Compound; Symmetry; Method; Result; measured
sphalerite zinc telluride; -; r2SCAN; volume 28.6 Å³/atom; volume 28.22 Å³/atom (diffraction)
Na₃Ag₄Sb₄(100) slab; Immm, #71; r2SCAN+rVV10; surface energy 0.66 J/m2; -
MgZnS₂; P-4m2, #115; Boltzmann equation in r2SCAN+rVV10; "share of the lattice thermal conductivity that is tunnelling between modes at 300 K by the Boltzmann equation in r2SCAN 0.54 %; ratio of the best direction's lattice thermal conductivity to the worst's at 300 K by the Boltzmann equation in r2SCAN 1.24; lattice thermal conductivity in its worst direction at 300 K by the Boltzmann equation in r2SCAN 15.45 W/(m K); mean width of the phonons, as a share of their frequency, at 300 K by the Boltzmann equation in r2SCAN 1.01 %; mean lattice thermal conductivity at 300 K by the Boltzmann equation in r2SCAN 17.94 W/(m K)"; -
ZrCu2Zn; Fm-3m; r2SCAN; "shear modulus 50 GPa; Young's modulus 133 GPa"; -